Calculated properties

rev-vdW-DF2 predicts that rucklidgeite (PbBi2Te4) has a theoretical band gap of 0.44 eV. In experiments on PbBi2Te4 (R-3m), the band gap is 0.23 eV (an indirect gap, at 17 K, by angle-resolved photoemission, on a single crystal).

r2SCAN meta-GGA gives neutral Fe on the S site in pyrite iron disulfide (simulation box of 24 atoms) a mean outward shift of the defect site's first shell of neighbours of 0.021 Å and a largest shift of a host atom of 0.032 Å.

GGA-PBE predicts that a substitutional Ge impurity at the Al site (11-fold site) in Pt2Al3 (P-3m1, no. 164) (1 out of 18) (remark: doubtful: it includes the strain energy of another functional's geometry) has a substitution energy of 1.36 eV.

PET-OMat-S (machine-learned potential) gives a neutral Ru vacancy defect in ThRu2 (I4_1/amd, no. 141) (in-plane strain: +1% biaxial, plane: (001), cell size: 24 atoms, μ_Th at the Th-rich limit) a formation energy of 1.03 eV.

vdW-DF-cx gives TiSnS4 (P2/m) a density of states within about 0.2 eV of the Fermi level of 0.189 states/eV per atom.

r2SCAN meta-GGA predicts that a (100)-oriented film of RuCoSi2 (≈9 Å thick, Ru → Pt substitution at the outermost Ru sites) has a density of states within about 0.2 eV of the Fermi level of 0.350 states/eV per atom, a spin polarisation near the Fermi level of 34.07 % and a largest spin moment on one atom of 1.009 μB.

SevenNet-l3i5 (machine-learned potential) gives a 2D sheet of AlB2N3 (remark: doubtful: the cell and its end members may not have kept one structure) an energy of mixing from BN and AlN as such sheets of 107.2 meV/atom.

WC gives a (10-10)-oriented film of palladium ditelluride (≈11 Å thick, Te → S substitution at the outermost Te sites) a density of states within about 0.2 eV of the Fermi level of 0.417 states/eV per atom.

GGA-PBEsol predicts that MgZnHF3 (Cmcm) has a volume of 10.8 Å³/atom.

rev-vdW-DF2 gives a 2D sheet of CuSnO2 (P4mm, no. 99) (3-layer-thick film) a mean distance to the nearest neighbour of 2.023 Å, a height between the outermost atoms of 10.47 Å and a mean spacing of the layers of 4.453 Å.

r2SCAN+D3(BJ) gives a neutral S vacancy defect (site 3 of 7) in Hf2Pt2S7Se (P1, no. 1) (simulation box of 24 atoms) a theoretical widest gap near the Fermi level of 0.619 eV and a theoretical gap between filled and empty levels of 0.619 eV.

r2SCAN meta-GGA predicts that a neutral H interstitial defect in NaPt3B (P6/mmm, no. 191) (simulation box of 30 atoms) has a largest shift of a host atom of 0.098 Å.

PBE+D3(BJ) predicts that Al4In2Ga2Te3Se5 (Pm, no. 6) has an electron effective mass of 0.17 m_e.

DFT-LDA gives Cd2TiSnO6 (R3, no. 146) a formation energy of -2.05 eV/atom.

optB88-vdW gives titanium carbide (P6_3/mmc, no. 194) a density of states within about 0.4 eV of the Fermi level of 0.140 states/eV per atom.

PBE+D3(BJ) predicts that the (100) surface of In3PAsSb (Imm2) (8.9 Å film) has a theoretical band gap of 0.66 eV.

GGA-PBE gives ReSTe (F-43m, no. 216) a volume of 22.0 Å³/atom. Experiment gives it a volume of 21.19 Å³/atom (diffraction).

HSE06@PBE gives the (10-10) facet of hexagonal cadmium telluride (P6_3mc, no. 186) (d_slab = 11.8 Å) a theoretical band gap of 2.02 eV. As measured, CdTe (P63mc) has a band gap of 1.47 eV (film, UV-Vis absorption).

r2SCAN meta-GGA predicts that a substitutional Ta impurity at the Zr site in ZrMo2 Laves phase (1 out of 8) has a density of states within about 0.4 eV of the Fermi level of 0.550 states/eV per atom.

DFT-LDA predicts that Cu2InAlO4 (C2/m) has an elastic Debye temperature of 454.0 K.

GGA-PBE predicts that the (110) facet of α-copper indium diselenide (d_slab = 6.1 Å) (remark: doubtful: it includes the strain energy of another functional's geometry) has a surface energy of 0.38 J/m2.

GGA-PBEsol predicts that Cl substituting for O (site 2 of 6) in MgZn5O6 (P3m1) (1 in 18) has a substitution energy of 2.29 eV.

PBE0 predicts that a substitutional Te impurity at the Br site in Na4PBr (R-3m, no. 166) (1 out of 4) has a theoretical gap between filled and empty levels of 0.000 eV.

PBE0@PBE predicts that the (0001) facet of ordered Si0.5Ge0.5 (R-3m, no. 166) (hydrogen-terminated film, 19.4 Å thick) has a theoretical smallest direct gap of 2.184 eV.

GGA-PBE gives the (11-20) facet of NaCrSSe (R3m, no. 160) (d_slab = 5.5 Å) a magnetic moment of 0.75 μB/atom.

PBE+D3(BJ) gives a 2D sheet of ScSbSeTe2 (R3m, no. 160) (1L) (remark: doubtful) an ionization potential of 4.39 eV.

GGA-PBEsol predicts that the (001) surface of rock-salt AlAs (Fm-3m) (7.9 Å film) has a work function of 4.85 eV.

GGA-PBEsol gives a (100) film of HfSi (about 14 Å thick, with Sc for the outermost Hf) a mean distance to the nearest neighbour of 2.551 Å, a height between the outermost atoms of 12.32 Å and a distance from a replaced site to the nearest atom of the rest of the film of 2.619 Å.

BLYP predicts that the (110) facet of TiAuCu2 (P4/mmm, no. 123) (d_slab = 6.7 Å) has a density of states within about 0.2 eV of the Fermi level of 0.834 states/eV per atom, a spin polarisation near the Fermi level of 36.32 % and a largest spin moment on one atom of 0.762 μB.

PET-OMat-S (machine-learned potential) gives the (110) facet of strontium hexaboride (Pm-3m, no. 221) (d_slab = 8.8 Å) a surface energy of 2.65 J/m2.

GGA-PBEsol gives the (111) facet of cubic cadmium fluoride (d_slab = 19.0 Å) a theoretical band gap of 2.85 eV. As measured, bulk CdF2 (Fm-3m) has a band gap of 8.0 eV (approximate value).

HSE06@PBE gives alpha-cristobalite silica (P4_12_12, no. 92) a theoretical widest gap near the Fermi level of 7.526 eV and a theoretical gap between filled and empty levels of 7.526 eV. In experiments on SiO2 (quartz, P3121), the band gap is 9.0 eV (approximate).